1. tetragonal Cu₃AuAl₄ (space group P4/mmm), same cell size and shape as Rh₃AuAl₄: DFT-PBEsol density of states within about 0.2 eV of the Fermi energy 0.293 states/eV per atom
2. orthorhombic tantalum pentoxide (space group Pmmn), uniaxial strain ∥ [010]: -1.5%: GW (G0W0@r²SCAN) computed minimum direct band gap 4.648 eV; vs measured: unstrained Ta2O5 (Amm2): band gap = 4.0 eV (powder, diffuse reflectance)
3. trigonal rubidium tellurite (space group P321), +1.5% equibiaxial strain in (0001), other strain components zero: HISS (remark: without LO-TO splitting) highest phonon wavenumber at q = 0 (without LO–TO splitting) 821 cm-1
4. Y4Pb7Ge (space group Cm): DFT-r2SCAN mean bond length at the Ge site for 2-fold coordination 3.097 Å, mean bond length at the Pb site for 2-fold coordination 3.128 Å
5. orthorhombic NaBa₂TaO₅ (space group Immm): DFT-PBEsol (remark: doubtful) directionally averaged hole effective mass (harmonic mean) 5.585 m_0
6. tetragonal Pt₂CuAl₃ (space group P4/mmm): TM density of states within about 0.4 eV of the Fermi energy 0.289 states/eV per atom
7. rhombohedral ZnSiSe₃ (space group R-3): DFT-r2SCAN (remark: doubtful) directionally averaged hole effective mass (harmonic mean) 0.369 m_0
8. monoclinic NaGaAs (space group C2/m): rSCAN computed minimum direct band gap 0.697 eV
9. tetragonal ZrPtCoZn (space group I-4m2): HSEsol magnetic moment 0.25 μB/atom
10. monoclinic AlSiTe₃ (space group C2/m), +0.5% (001) biaxial strain: TASK computed bandgap 2.16 eV
11. CoPd3 (space group P4/mmm), +1% biaxial strain in the (001) plane: DFT-r2SCAN (remark: doubtful) E(ε) − E(0) 1.795 meV per atom
12. monoclinic Pb₄Cd₂S₃Se₃ (space group C2/m): DFT-PBEsol min. optical phonon freq. at Γ (imag. as negative) -34.64 cm-1
13. Sc2GaP (space group Cmcm), -1% biaxial strain in the (001) plane: MACE-MPA-0 (machine-learned potential) average volume per atom 19.4 Å3/atom
14. rhombohedral MgZnGa₄O₈ (space group R3m): DFT-PBEsol bulk elastic modulus 183 GPa
15. quaternary Heusler MnCoNiSn (space group F-43m): PBEsol+SOC magnetic moment 1.24 μB/atom; vs measured: saturation moment per atom = 1.2 μB (5 K, magnetisation isotherm to 50 kOe)
16. monoclinic Sn₆S₅Te (space group C2/m), same cell size and shape as Pb₆S₅Te: DFT-r2SCAN computed bandgap 0.00 eV